First-principles data

Ba2CaAu (space group R3m) was studied in PET-MAD-S 1.6 (machine-learned potential), where its ΔE_f equals -0.37 eV/atom.
Cs₂GeCl₄Br₂ (space group I4/mmm) was studied in SCAN+rVV10 (remark: doubtful: it includes the strain energy of another functional's geometry), where its ΔE_f equals -1.62 eV/atom.
Measurements on AgCl (Fm-3m) find a formation enthalpy of -127.07 kJ/mol (chlorargyrite, 298.15 K). rock-salt AgCl (space group Fm-3m) was studied in PBEsol, where its ΔE_f equals -0.42 eV/atom.
When CoPt (P4/mmm) is measured, the formation enthalpy is -25 kJ/mol (thermochemical compilation). Within HSE06, CoPt (space group I4₁/amd) (remark: doubtful: it includes the strain energy of another functional's geometry) is found to have a ΔE_f of -0.26 eV/atom.
When Cs2CeCl6 (phase not stated) is measured, the formation enthalpy is -1974.1 kJ/mol, or -2.2733 eV/atom (298 K). Within HSE06, Cs₂CeCl₆ (space group P3̄m1) is found to have a ΔE_f of -2.25 eV/atom.
Within r²SCAN+SOC, SnTiNb₂S₈ (space group C2) (remark: doubtful: it includes the strain energy of another functional's geometry) is found to have a ΔE_f of -1.05 eV/atom.
Ba₃SrCu₂O₆ (space group C2) was studied in r²SCAN, where its ΔE_f equals -2.24 eV/atom.
Within LDA, Pd₃Ni₃Ag₂AuIn₆ (space group R3) (remark: doubtful: it includes the strain energy of another functional's geometry) is found to have a ΔE_f of -0.25 eV/atom.